Simulation summary

We ran GLLB-SC on Mo3WS8 (P-6m2) (remark: doubtful: the k-points may have missed a band edge, or a crossing of bands) and found that its computed E_gap is 1.21 eV.
We ran HSE06@PBE on SnPI (Cm) (+1.12% shear strain between [010] and [001]) and found that its computed E_gap is 0.96 eV.
We ran PBEsol on GaScYN3 (Imm2) (on the lattice of YScAlN3) and found that its computed E_gap is 0.81 eV.
We ran LDA on FeLuBC (P4mm) and found that its computed E_gap is 0.00 eV.
When AlCo2La2As (P4mm) is calculated with PW91, the computed E_gap is 0.00 eV.
When rh-diindium trioxide (+0.75% uniaxial strain along [11-20]) is calculated with PBE+D3(BJ), the computed E_gap is 1.09 eV. In the lab, unstrained In2O3 (corundum type, R-3c) shows a band gap of 3.0 eV (approximate).
When Sn2ZrS6 (P-3m1) is calculated with HSE06@PBE, the computed E_gap is 2.04 eV.
We ran HSE06@PBE on MgKSb (P4/nmm) (-3% biaxial strain in the (001) plane) and found that its computed E_gap is 2.13 eV.
We ran r2SCAN on CuNa2LiSe2 (P-6m2) (+1% biaxial strain in the (0001) plane) and found that its computed E_gap is 0.72 eV.
We ran HSE06@PBE on pyrochlore cadmium pyrotantalate (+2% uniaxial strain along [110]) and found that its computed E_gap is 3.58 eV. When unstrained Cd2Ta2O7 (Fd-3m) is measured, the band gap is 3.35 eV.
We ran LAK on dolomite-type BaB2SnO6 (on the lattice of SrB2SnO6) and found that its computed E_gap is 5.31 eV.
When antifluorite Li2Te (Fm-3m) (at 1 GPa) is calculated with PBEsol, the computed E_gap is 2.30 eV.
When Mo2SSe2Te (P3m1) is calculated with PBE0@PBE, the computed E_gap is 1.77 eV.
When simple cubic germanium is calculated with MS2, the computed E_gap is 0.00 eV.
We ran GW (G0W0@PBE) on h-boron nitride (+1.5% uniaxial strain along [0001]) and found that its computed E_gap is 5.19 eV. As measured, unstrained BN (hexagonal, P63/mmc) has a band gap of 6.4 eV (approximate).
We ran PBE on MgZnO2 (P3m1) (+3.6% uniaxial strain along [0001], other dimensions held) and found that its computed E_gap is 1.59 eV. Experiment gives MgZnO2 (alloy, P63mc) a band gap of 4.5 eV (film).
When Mg2PI (R3m) is calculated with GW (G0W0@PBE), the computed E_gap is 2.16 eV.
When Ti4MgO8 (R-3m) (+0.8% biaxial strain in the (0001) plane) is calculated with PBEsol, the computed E_gap is 0.00 eV.
We ran HSE06@PBE on SnZrO4 (C2) and found that its computed E_gap is 4.34 eV.
We ran LDA on TiZr2HfO8 (Pmm2) (at 12 GPa) and found that its computed E_gap is 1.86 eV.
When ZnMg2S3 (Immm) is calculated with PBE, the computed E_gap is 1.40 eV.
We ran PBE on CdCa3Rb4Cl12 (Im-3m) (+1.5% uniaxial strain along [001]) and found that its computed E_gap is 4.66 eV.
When Ga2YLaO6 (P4/mmm) is calculated with GW (G0W0@PBEsol), the computed E_gap is 4.44 eV.
When Hg5Se2Te3 (C2) is calculated with PBE, the computed E_gap is 0.00 eV.
When Al2AsBi (P3m1) (on the lattice of Al2AsSb) is calculated with HSE06, the computed E_gap is 0.28 eV.
When Mg3ZnO4 (P4/mmm) (at 20 GPa) is calculated with WC, the computed E_gap is 3.16 eV.
We ran revPBE+D3(BJ) on ZnCu2GeTe4 (I-42m) (at 4 GPa) and found that its computed E_gap is 0.00 eV.
When tetraphosphorus pentasulfide (P2_1/m) (+0.75% uniaxial strain along [001]) is calculated with PBE0, the computed E_gap is 4.07 eV.
We ran PBEsol on Cu3Au-type Au3Fe (remark: not the ground state) and found that its computed E_gap is 0.00 eV.
We ran optB88-vdW on titanium orthosilicate (C2) (+3% uniaxial strain along [001]) and found that its computed E_gap is 3.50 eV.
We ran HSE06@PBE on scheelite-type calcium molybdenum oxide (I4_1/a) (-1% biaxial strain in the (001) plane) and found that its computed E_gap is 5.27 eV. When unstrained CaMoO4 (I41/a) is measured, the band gap is 4.76 eV (single crystal, optical absorption edge).
When a freestanding sheet of TaZrHfS6 (+3% biaxial strain in its plane) is calculated with PBEsol, the computed E_gap is 0.00 eV.